| formula | symmetry | theory | atomic volume [A^3/atom] | observed |
|---|---|---|---|---|
| TiW2ReS8 | Pmm2 | r2SCAN+D3(BJ) | 17.9 | - |
| Co2Ni3Si10 | Immm | r2SCAN meta-GGA | 12.7 | - |
| TiMoSi4 | F222 | r2SCAN meta-GGA | 13.7 | - |
| In3PSb2 | Imm2 | DFT (PBEsol) | 31.3 | - |
| HfTa2C3 | Immm | r2SCAN meta-GGA | 11.5 | - |
| WMoSe2Te2 | Pm | rev-vdW-DF2 | 23.4 | - |
| InAlAsSb | Pmm2 | DFT (PBE) | 29.5 | - |
| rock-salt titanium nitride | - | PET-OMat-S (machine-learned potential) | 9.6 | volume = 9.49 Å³/atom (diffraction) |